Computed values

When GeSnC (Fdd2, orthorhombic) is calculated with GGA-PBEsol, the average volume per atom is 18 Å³/atom. We ran r²SCAN on SnPt6Co (P4/mmm, tetragonal) (biaxial ε∥ = +1%, (001) plane) and found that its average volume per atom is 16 Å³/atom. In experiments on C28H10F8S4 (P21/c), the volume is 11.56 Å³/atom (153 K, diffraction). When C28H10F8S4 (P21/c) is calculated with r2SCAN+D3(BJ)+SOC, the average volume per atom is 11 Å³/atom. When Ti3SrO7 (P2_1/m, monoclinic) ([100] axis strained uniaxially by +1%) is calculated with GGA-PBEsol, the average volume per atom is 12 Å³/atom. We ran r²SCAN on CaY2O4 (Fd-3m) and found that its average volume per atom is 16 Å³/atom. When W2Ti3C5 (R-3m) is calculated with GGA-PBEsol, the average volume per atom is 10 Å³/atom. We ran PET-MAD-S 1.6 (machine-learned potential) on AuGe4 (Ccce) and found that its average volume per atom is 19 Å³/atom. When Tl2MoNaF6 (Fm-3m) is measured, the volume is 16.17 Å³/atom (diffraction). We ran HSE on Tl2MoNaF6 (Fm-3m, cubic) and found that its average volume per atom is 17 Å³/atom.